Computed values

1. Sb$_{6}$SeTe$_{8}$ [Cm, no. 8], arsenic substitutional on tellurium (AsTe) (site 5 of 5), 4.17% As-doped: DFT (LDA) calculated energy gap between occupied and unoccupied states 0.000 eV
2. V$_{2}$Zr [I4$_{1}$/amd, no. 141], with +2.4% equibiaxial strain applied parallel to (001): DFT-r2SCAN density of states within about 0.4 eV of the Fermi energy 1.892 states/eV per atom
3. ordered In$_{0.5}$Ga$_{0.5}$N [R$\bar{3}$m, no. 166], (10$\bar{1}$0) surface plane, 5.5-Å-thick slab: DFT-r2SCAN vacuum work function 4.98 eV
4. InAlO3 [P63/mmc], (10-10) surface, 11.3 Å film: DFT-HSE06 calculated E$_{g}$ (direct) 2.932 eV
5. NbTiC$_{2}$ [R$\bar{3}$m, no. 166], (10$\bar{1}$0) surface plane, 4.5-Å-thick slab: DFT-PBE density of states within about 0.2 eV of the Fermi energy 0.713 states/eV per atom
6. 6R-TaS2 [R3m], sheet, 1 layer: optB88-vdW vacuum work function 5.31 eV; vs measured: TaS2 (P63/mmc): work function = 5.6 eV
7. MoPt2-type Ni$_{2}$V, (0 0 1) surface plane, 18.8-Å-thick slab: DFT-r2SCAN density of states within about 0.2 eV of the Fermi energy 1.003 states/eV per atom
8. Nb2O5 [Pmmn], (010) surface, 13.0 Å film: DFT-PBE E$_{vac}$ − E$_{CBM}$ 4.42 eV; vs measured: Nb2O5 (phase not stated): electron affinity = 4.25 eV
9. In3Al2As5 [Cm], neutral As vacancy (site 1 of 5), 30-atom cell: DFT-PBE (remark: doubtful) total magnetization of the cell 0.009 μB, maximum local spin moment 0.001 μB
10. ordered AlP$_{0.5}$As$_{0.5}$ [R3m, no. 160], neutral phosphorus vacancy defect (VP), 28-atom simulation cell: TPSS total magnetization of the cell 1.01 μB, maximum local spin moment 0.057 μB
11. HfSnO4, (010) film, about 7 Å thick ({100} on the underlying tetragonal axes): HSE06@PBE calculated band gap E$_{g}$ 3.92 eV
12. InGaAl2N4 [Pm], neutral O interstitial, 32-atom cell, from the pure elements: MACE-MPA-0 (machine-learned potential) E$_{f}$ 0.17 eV
13. Cu$_{8}$O$_{3}$S [P$\bar{4}$2m, no. 111], neutral sulfur-on-copper antisite (SCu) (next to 2 O), 24-atom simulation cell: DFT-PBEsol average outward relaxation of the first-neighbor shell around the defect 0.144 Å, max. displacement of host atoms 0.800 Å
14. Al$_{2}$NiCo [Pmm2, no. 25]: PET-OMat-S (machine-learned potential) min. optical phonon freq. at Γ (imag. as negative) 121.5 1/cm
15. NbTi [I4$_{1}$/amd, no. 141], (1 1 0) surface plane, 9.1-Å-thick slab: DFT-PBEsol vacuum work function 4.58 eV
16. Au$_{2}$Ti [I4/mmm, no. 139], (1 1 0) surface plane, 4.8-Å-thick slab: DFT-PBEsol surface energy per unit area 1.36 J/m^2
17. silicon disulfide (SiS$_{2}$) [P2$_{1}$/c, no. 14], two-dimensional crystal, layer number N = 1: PBE+D3(BJ) valence band maximum below the vacuum level 6.47 eV
18. rutile VO2 [P42/mnm]: DFT-PBE density of states within about 0.2 eV of the Fermi energy 0.483 states/eV per atom, spin polarisation near the Fermi level 91.55 %, maximum local spin moment 1.030 μB
19. VSrN$_{2}$ [P2$_{1}$/c, no. 14], (0 1 0) surface plane, 3.7-Å-thick slab: DFT-PBEsol average nearest-neighbor distance ⟨d$_{NN}$⟩ 2.037 Å, distance between the top and bottom atomic planes of the slab 2.165 Å, minimum interatomic distance 1.882 Å
20. Bi$_{3}$SbTe$_{6}$, selenium substitutional on tellurium (SeTe) (site 3 of 6) in a sheet, site fraction 1/12: DFT-PBE a-axis lattice constant 4.374 Å, b-axis lattice constant 7.583 Å, height difference Δz between the highest and lowest atoms 7.553 Å, mean distance between the dopant and its 6 nearest neighbours 3.163 Å, ΔA$_{atom}$/A$_{atom}$ -1.003 %
21. lutetium oxide (Lu$_{2}$O$_{3}$) [P$\bar{3}$m1, no. 164], (0001) surface plane, 16.9-Å-thick slab: HSE06@PBE calculated band gap E$_{g}$ 5.84 eV; vs measured: bulk Lu2O3 (Ia-3): band gap = 5.5 eV
22. AuPt$_{3}$La$_{2}$Si$_{4}$ [C2, no. 5], neutral lanthanum vacancy defect (VLa) (next to 2 Au, 8 Pt and 8 Si), 30-atom cell, chemical potentials of the pure elements: MACE-MPA-0 (machine-learned potential) E$_{f}$ 4.73 eV
23. Al$_{2}$InBSb$_{4}$ [R3m, no. 160], (11$\bar{2}$0) surface plane, 4.2-Å-thick slab: DFT (LDA) valence band maximum below the vacuum level 5.24 eV
24. ordered Hf$_{0.25}$Zr$_{0.75}$SeS [C2, no. 5]: DFT-r2SCAN enthalpy of formation -1.55 eV atom⁻¹